Calculated properties

compound; symmetry; system; functional; remark; result; measured
CuIn₂Al₂F₁₅; P1̄, no. 2; -; r²SCAN+rVV10; -; E_form -3.03 eV/atom; -
HfGeSi; Cmcm; (021) surface; r²SCAN; -; E_surf 1.26 J m-2; -
Zr₂Sb₂N; P3̄m1, no. 164; -; r²SCAN; -; "crystal density 6.87 g/cm^3; energy above the convex hull of competing phases 193 meV atom⁻¹; cohesion energy 5.22 eV/atom; Fermi-level density of states 0.39 per eV per atom"; -
Al₃BC; P6₃cm, no. 185; (112̄0)-oriented surface; r²SCAN; -; ionisation energy 3.83 eV; -
KSc27As24Te6; P31m; -; r²SCAN+rVV10; -; computed band-gap energy 0.00 eV; -
Ti4N5; Cmcm; -; PBEsol; -; bulk modulus B 240 GPa; -
Ga₂ZrSn₄O₁₃; P2/m, no. 10; (1 0 1̄)-oriented surface; r²SCAN; -; E_surf 1.34 J m-2; -
NiMnAl₂O₆; R3, no. 146; -; r²SCAN+U; -; E_form -2.51 eV/atom; -
Cu₂ZnSiSe₂S₂; C2, no. 5; (3 0 1̄)-oriented surface; r²SCAN; -; E_surf 0.51 J m-2; -
PbTiI₆; P3̄m1, no. 164; -; r²SCAN+rVV10; -; E_form -0.78 eV/atom; -
UReB₄; Cmmm, no. 65; -; r²SCAN; -; "maximum atomic magnetic moment μ_max 1.32 Bohr magnetons; magnetization 0.00 T; abs(P(E_F)) 0.00 %; energy of the lowest non-ferromagnetic order relative to the ferromagnetic state -18 meV per magnetic atom"; -
Ti₂Co₂SnSb; P4̄m2, no. 115; -; r²SCAN; -; total magnetic moment per atom 0.00 μ_B/atom; -
Pb₂CuNb₃O₁₀; I4₁/amd, no. 141; -; r²SCAN; -; E_form -2.27 eV/atom; -
Tm₆MgSb₂; P6̄2m, no. 189; -; r²SCAN; -; E_form -0.55 eV/atom; -
TiO2(HF)·H2O; P-1; -; G₀W₀@r²SCAN; -; computed G₀W₀ gap 5.18 eV; -
CdAl; P3̄m1, no. 164; -; r²SCAN+rVV10; -; cell volume per atom 18.8 Å³ per atom; -
Ag₁₂Ti₅SnS₁₈; P2₁, no. 4; chlorine dopant on a sulfur site; r²SCAN+rVV10, against HSE06's band edges; -; "depth of the defect's deepest level from the nearer band edge 0.07 eV; dopant donor ionisation energy from the conduction-band edge 0.07 eV"; -
Ga₃Mo₄Te₁₁; P321, no. 150; -; r²SCAN+rVV10; -; "crystal density 6.53 g/cm^3; energy above the convex hull of competing phases 12 meV atom⁻¹; cohesion energy 3.67 eV/atom"; -
K₃Bi₂V₃O₁₂; C2/c, no. 15; -; r²SCAN; -; E_form -2.29 eV/atom; -
Na₂MgCl₄; Fd3̄m, no. 227; (3 1 0)-oriented surface; r²SCAN+rVV10; -; ionisation energy 6.61 eV; -
ZnBeS2; Pna21; Al on Zn's site; r²SCAN, against HSE06's band edges; -; "donor ionization energy 0.87 eV; acceptor level position above E_v 3.80 eV; depth of the defect's deepest level from the nearer band edge 0.87 eV"; -
SrLaCdSbO₆; Pc, no. 7; -; HSEsol; -; computed band-gap energy 4.16 eV; -
CaCu₄P₂; P4₂/mnm, no. 136; -; r²SCAN; -; total magnetic moment per atom 0.00 μ_B/atom; -
RbBa₄Nb₁₃O₂₂; I4mm, no. 107; -; r²SCAN; -; E_form -2.69 eV/atom; -
ordered KHf₀.₅Zr₁.₅N₃; Amm2, no. 38; -; r²SCAN; -; computed band-gap energy 1.62 eV; -
GaSe; P6̄m2, no. 187; -; HSE06; -; computed band-gap energy 1.85 eV; band gap 2.0 eV (300 K)
Ta₃VNi₂; Fmm2, no. 42; -; r²SCAN; -; "rms Fermi velocity 2.21 10⁵ m/s; ω_p,a 3.48 eV; ħω_p,b 2.33 eV; plasma frequency ω_p along c 2.79 eV"; -
Ba₂CuH₅; Ama2, no. 40; -; r²SCAN+rVV10; -; E_form -0.53 eV/atom; -
ZnGa₂TeSe₃; P1, no. 1; (1 1̄ 0)-oriented surface; r²SCAN+rVV10; may be polar; E_surf 0.64 J m-2; -
Na₇Ir₈O₂₄; R3, no. 146; -; r²SCAN; -; bulk modulus B 81 GPa; -
RhZnAl2; P63mc; (0001) surface, sites: 2; RPA, on RPBE's structures; -; adsorption energy of CO in the random phase approximation -0.25 eV; -
MgTi4(PO4)6; R-3; -; HSE06; -; total magnetic moment per atom 0.00 μ_B/atom; -